Calculated properties

Calculations on the (001) surface of Cd4HgO5 (I4/m) (4.7 Å film) with N12 yield a calculated band gap of 0.0 eV. With SevenNet-l3i5 (machine-learned potential), we obtain for Te$_{\mathrm{Se}}$ (site 2 of 4) in TaHf$_2$TiSe$_8$ (P2/m, No. 10) (substituted fraction x = 1/16) (remark: doubtful: it includes the strain energy of another functional's geometry) a substitution energy of 0.6 eV. Calculations on AlIn$_2$As$_3$ (Cmc2$_1$, No. 36) with DFT-HSE06 yield a formation energy of -0.4 eV/atom. Calculations on Sn$_3$La$_5$O (Fmmm, No. 69) with DFT-r2SCAN yield a density of states within about 0.4 eV of the Fermi level of 0.725 states/eV per atom. With PET-OMat-S (machine-learned potential), we obtain for Co$_2$GdB$_2$ (I4/mmm, No. 139) a volume of 12 Å³/atom. Calculations on GaAl$_3$As$_3$Bi (R3m, No. 160) with PET-OMAD-S (machine-learned potential) yield an elastic constant C44 of 27.11 GPa, a highest zone-centre vibration of the computed cell of 348.7 cm⁻¹, a Poisson's ratio (Hill average) of 0.277, a longitudinal speed of sound in a polycrystal of 4.474 km/s, a transverse speed of sound in a polycrystal of 2.486 km/s and an elastic Debye temperature of 282.3 K. With HISS, we obtain for the (010) face of HgCsBrI$_2$ (P2$_1$/m, No. 11) (10.1 Å thick film) a calculated smallest direct gap of 3.652 eV. Calculations on KP (P2$_1$2$_1$2$_1$, No. 19) with DFT-r2SCAN yield a volume of 28 Å³/atom. As measured, it has a volume of 27.59 Å³/atom (diffraction). With DFT-HSE06, we obtain for the (0001) face of Au$_2$Ca$_4$Ge (R-3m, No. 166) (16.5 Å thick film) a calculated band gap of 0.0 eV. With DFT-r2SCAN, we obtain for B1 CdO a volume of 13 Å³/atom. Measurements on it find a volume of 12.94 Å³/atom (diffraction). With DFT-r2SCAN, we obtain for the (001) surface of W3Mo2Ge2Si8 (C2/m) (11.4 Å film) a surface energy of 2.3 J/m2. Calculations on the (110) face of Co$_4$Ir$_5$ (I4/mmm, No. 139) (11.0 Å thick film) with r2SCAN+rVV10 (remark: not the ground state; doubtful: it includes the strain energy of another functional's geometry) yield a surface energy of 3.1 J/m2.